Computed values

AlLiCs$_2$F$_6$ in P$\bar{3}$m1
functional: r2SCAN
crystal density: 4.162 g/cm3
mean nearest-neighbour distance: 2.095 Å
lattice constant a: 6.194 Å
length of lattice vector c: 4.968 Å
mean bond length between the Al site and its 6 nearest neighbours: 1.814 Å

Cd7ZnS8 in P3m1
functional: r2SCAN
crystal density: 4.667 g/cm3
mean nearest-neighbour distance: 2.503 Å
lattice constant a: 4.112 Å
length of lattice vector c: 26.94 Å
mean bond length between the S site and its 4 nearest neighbours: 2.522 Å

FeB-type lanthanum monosilicide in Pnma
functional: r2SCAN
crystal density: 5.361 g/cm3
mean nearest-neighbour distance: 2.836 Å
lattice constant a: 8.498 Å
cell parameter along the b axis: 4.009 Å
length of lattice vector c: 6.073 Å
mean bond length between the La site and its 7 nearest neighbours: 3.216 Å
experiment: density 5.386 g/cm³ (orthorhombic, X-ray density), a = 8.38, b = 3.99, c = 6.02 Å (diffraction, on the paper's own axes)

Cd$_4$SeS$_2$Te in Pm
functional: HSE06
crystal density: 5.223 g/cm3
mean nearest-neighbour distance: 2.600 Å
lattice constant a: 7.056 Å
cell parameter along the b axis: 4.331 Å
length of lattice vector c: 7.493 Å
β (conventional cell): 90.10 °

Ga$_2$CuAgSe$_4$ in I$\bar{4}$2m
functional: r2SCAN
crystal density: 5.586 g/cm3
mean nearest-neighbour distance: 2.442 Å
lattice constant a: 5.624 Å
length of lattice vector c: 11.78 Å
mean bond length between the Se site and its 4 nearest neighbours: 2.477 Å

GaHg$_2$CuTe$_2$S$_2$ in C2
functional: r2SCAN
crystal density: 6.723 g/cm3
mean nearest-neighbour distance: 2.456 Å
lattice constant a: 13.46 Å
cell parameter along the b axis: 5.925 Å
length of lattice vector c: 5.856 Å
β (conventional cell): 115.4 °

Au2AsPSe8 in C2
functional: r2SCAN
crystal density: 5.683 g/cm3
mean nearest-neighbour distance: 2.347 Å
lattice constant a: 9.270 Å
cell parameter along the b axis: 7.821 Å
length of lattice vector c: 9.261 Å
β (conventional cell): 99.97 °

InCsBr$_2$ in R$\bar{3}$m
functional: r2SCAN
crystal density: 3.991 g/cm3
mean nearest-neighbour distance: 3.432 Å
lattice constant a: 4.955 Å
length of lattice vector c: 23.93 Å
mean bond length between the In site and its 6 nearest neighbours: 3.373 Å

MgLa2ZrO6 in R-3
functional: HSE06
crystal density: 6.195 g/cm3
mean nearest-neighbour distance: 2.134 Å
lattice constant a: 5.741 Å
length of lattice vector c: 13.79 Å
mean bond length between the Zr site and its 6 nearest neighbours: 2.078 Å

Ta$_2$C (ditantalum carbide) in Fd$\bar{3}$m
functional: r2SCAN
crystal density: 14.93 g/cm3
mean nearest-neighbour distance: 2.179 Å
lattice constant a: 8.730 Å
mean bond length between the Ta site and its 3 nearest neighbours: 2.179 Å
experiment: Ta2C (hexagonal): density 15.1 g/cm³ (298 K)

HfNa$_2$Rb$_2$S$_4$ in C222
functional: HSE06
crystal density: 2.871 g/cm3
mean nearest-neighbour distance: 2.726 Å
lattice constant a: 6.585 Å
cell parameter along the b axis: 13.88 Å
length of lattice vector c: 6.629 Å
mean bond length between the Na site and its 4 nearest neighbours: 2.765 Å

Mo$_2$Nb$_3$ in I4/mmm
functional: r2SCAN
crystal density: 9.233 g/cm3
mean nearest-neighbour distance: 2.772 Å
lattice constant a: 3.232 Å
length of lattice vector c: 16.20 Å
mean bond length between the Nb site and its 14 nearest neighbours: 2.992 Å

AlMo$_2$TiN$_4$ in P3m1
functional: r2SCAN
crystal density: 5.770 g/cm3
mean nearest-neighbour distance: 1.905 Å
lattice constant a: 3.103 Å
length of lattice vector c: 11.14 Å
mean bond length between the Ti site and its 4 nearest neighbours: 1.916 Å

TaHfO$_4$ in I4$_1$md
functional: r2SCAN
crystal density: 9.625 g/cm3
mean nearest-neighbour distance: 2.037 Å
lattice constant a: 6.835 Å
length of lattice vector c: 6.255 Å
mean bond length between the Ta site and its 6 nearest neighbours: 2.034 Å

CuTl3As2Se2 in P-4m2
functional: r2SCAN
crystal density: 7.237 g/cm3
mean nearest-neighbour distance: 2.602 Å
lattice constant a: 4.344 Å
length of lattice vector c: 11.97 Å
mean bond length between the Tl site and its 4 nearest neighbours: 2.708 Å

HgPSeS$_2$ in C2/m
functional: HSE06+D3
crystal density: 5.126 g/cm3
mean nearest-neighbour distance: 2.181 Å
lattice constant a: 6.577 Å
cell parameter along the b axis: 10.88 Å
length of lattice vector c: 7.241 Å
β (conventional cell): 110.4 °

KLaSe2 in R-3m
functional: PBEsol
crystal density: 4.453 g/cm3
mean nearest-neighbour distance: 3.079 Å
lattice constant a: 4.386 Å
length of lattice vector c: 22.56 Å
mean bond length between the La site and its 6 nearest neighbours: 2.997 Å
experiment: a = 4.405 Å (single crystal, 300 K, single-crystal X-ray diffraction)

BaCa$_4$Te$_5$ in I4/mmm
functional: r2SCAN
crystal density: 4.425 g/cm3
mean nearest-neighbour distance: 3.181 Å
lattice constant a: 4.646 Å
length of lattice vector c: 32.52 Å
mean bond length between the Ba site and its 6 nearest neighbours: 3.334 Å

CaNiAuSi2 in I-4m2
functional: r2SCAN
crystal density: 6.894 g/cm3
mean nearest-neighbour distance: 2.556 Å
lattice constant a: 4.136 Å
length of lattice vector c: 9.910 Å
mean bond length between the Au site and its 4 nearest neighbours: 2.437 Å

Al$_2$ZnSeS$_3$ in Cm
functional: r2SCAN
crystal density: 3.245 g/cm3
mean nearest-neighbour distance: 2.298 Å
lattice constant a: 7.383 Å
cell parameter along the b axis: 7.468 Å
length of lattice vector c: 6.553 Å
β (conventional cell): 123.5 °

Mg$_2$CaSe$_3$ in Immm
functional: r2SCAN
crystal density: 4.018 g/cm3
mean nearest-neighbour distance: 2.746 Å
lattice constant a: 3.962 Å
cell parameter along the b axis: 5.699 Å
length of lattice vector c: 11.92 Å
mean nearest-neighbour (NN) distance of selenium for a coordination number of 6: 2.822 Å

Ta2W in C2/m
functional: PBEsol
crystal density: 17.87 g/cm3
mean nearest-neighbour distance: 2.760 Å
lattice constant a: 10.27 Å
cell parameter along the b axis: 3.215 Å
length of lattice vector c: 6.499 Å
β (conventional cell): 109.0 °

scheelite SrWO4 in I41/a
functional: r2SCAN
crystal density: 6.330 g/cm3
mean nearest-neighbour distance: 1.918 Å
lattice constant a: 5.431 Å
length of lattice vector c: 11.93 Å
mean bond length between the Sr site and its 8 nearest neighbours: 2.597 Å
experiment: density 6.354 g/cm³ (scheelite), a = 5.414, c = 11.93 Å (powder, X-ray diffraction)

YNbO4 in P2/c
functional: r2SCAN
crystal density: 5.566 g/cm3
mean nearest-neighbour distance: 1.969 Å
lattice constant a: 5.107 Å
cell parameter along the b axis: 5.432 Å
length of lattice vector c: 5.314 Å
β (conventional cell): 95.65 °
experiment: YNbO4 (β-fergusonite, C2/c): density 5.57 g/cm³ (calculated from cell)